First-principles data

crystal & space group & system & method & remark & result & observed \\
\hline
Pb2SnMg2Se5 & I4mm & - & N12 & - & volume 25.6 Å³/atom & - \\
ZrWMo2S8 & P-6m2 & - & rev-vdW-DF2 & - & enthalpy of formation -1.07 eV atom⁻¹ & - \\
Mg4LaAl3 & P4/mmm & on the lattice of Mg4LaGa3 & r²SCAN & - & N(E) within ~0.2 eV of EF 0.349 states/eV per atom; Hill shear modulus 35.69 GPa; Hill Young's modulus EH 90.27 GPa; elastic stiffness constant C11 103.6 GPa; elastic stiffness constant C12 43.59 GPa; elastic stiffness constant C13 43.11 GPa & - \\
Ba2PtCu intermetallic & R3m & -2.25% biaxial strain in the (0001) plane & HISS & - & volume 36.6 Å³/atom & - \\
La4Co2Cu & R-3m & - & PBEsol & - & volume 23.5 Å³/atom & - \\
BaSe2Te & P-42_1m & - & MACE-MPA-0 (machine-learned potential) & - & elastic stiffness constant C44 13.18 GPa; Poisson's ratio (Voigt–Reuss–Hill average) 0.293; longitudinal acoustic velocity (polycrystalline average) 2.896 km/s; speed of sound (shear waves, polycrystal) 1.566 km/s; Debye characteristic temperature from elastic data 164.6 K & - \\
Ca3Al3Sn2NbO14 & P321 & - & MACE-MPA-0 (machine-learned potential) & without LO-TO splitting & highest optical phonon frequency at Γ 758 cm^-1 & - \\
C3H5N9 & P-1 & +2% biaxial strain in the (001) plane & HISS & - & theoretical minimum vertical band gap 5.379 eV; hole conductivity effective mass (directional harmonic mean) 5.263 mₑ & - \\
PbN3Br & P2_1/m & - & PBEsol & - & volume 17.7 Å³/atom & - \\
TiWCo9Cu intermetallic & R3m & - & r²SCAN & doubtful & volume 11.3 Å³/atom & - \\
vanadium aluminium carbide MAX phase & P6_3/mmc & - & r²SCAN+rVV10 & doubtful: it includes the strain energy of another functional's geometry & enthalpy of formation -0.60 eV atom⁻¹ & formation enthalpy = -188 kJ/mol (give or take 0.037, at 298 K, from a reaction's equilibrium temperature) \\
TiV3Si2C6 & P3m1 & - & BEEF-vdW & doubtful: the average over energy may be far from the value at the Fermi level itself, and can even change the other way & N(E) within ~0.4 eV of EF 0.440 states/eV per atom & - \\
bcc Ar & Im-3m & - & HSEsol & - & electron band mass 0.61 mₑ & Ar (solid, Fm-3m): electron mass = 0.5 m_e (from Wannier series of Xe impurity, impurity exciton spectra) \\
Hf6PbAs2 & P3 & - & PBEsol & - & enthalpy of formation -0.53 eV atom⁻¹ & - \\
Cd4HgSe2Te3 & R3m & - & Stillinger-Weber (force field) & - & volume 31.3 Å³/atom & - \\
Pd5AuP (palladium gold phosphide) & P4/mmm & - & PBEsol & - & bulk elastic modulus 194 GPa & - \\
Co5NiGe4 & Pm & - & PBEsol & - & N(E) within ~0.2 eV of EF 0.906 states/eV per atom; spin polarization P close to the Fermi level -18.86 %; largest local magnetic moment (spin contribution) 0.882 Bohr magnetons & - \\
AlGa2N3 (aluminum gallium nitride) & P-3m1 & - & optB88-vdW & doubtful: it includes the strain energy of another functional's geometry & enthalpy of formation -0.48 eV atom⁻¹ & - \\
orthorhombic SrCuO2 & - & +1% uniaxial strain along [010] & PBEsol & doubtful & strain energy per atom 0.568 meV atom⁻¹; uniaxial stress σ (positive in tension) 1.423 GPa & - \\
BaCdPt intermetallic & P4/nmm & +2.4% biaxial strain in the (001) plane & HSE06 & - & theoretical bandgap energy 0.00 eV & - \\
ordered Mg0.5Zn0.25Cd0.25O & C2/m & - & PBEsol & - & 193 nm extinction coefficient 0.709 & - \\
Hf2Mn3Fe & R-3m & - & PET-OMat-S (machine-learned potential) & - & lowest Γ-point phonon frequency excluding acoustic modes (imaginary reported as negative) 133.5 cm^-1 & - \\
Rb2LiCrI6 (rubidium lithium chromium iodide) & P-3m1 & -2.25% biaxial strain in the (0001) plane & WC & - & largest local magnetic moment (spin contribution) 2.800 Bohr magnetons; magnetocrystalline anisotropy energy E_MCA (positive favors an easy axis) 0.011 meV atom⁻¹; magnetocrystalline anisotropy energy density (positive for an easy axis) 0.049 MJ/m³; mL (most magnetic element) 0.082 Bohr magnetons; strain energy per atom 4.248 meV atom⁻¹; mean in-plane stress σ∥ (positive = tensile) -0.839 GPa & - \\
WZ indium monoarsenide & - & +1% uniaxial strain along [0001] & LDA & - & strain energy per atom 0.871 meV atom⁻¹; uniaxial stress σ (positive in tension) 0.998 GPa & - \\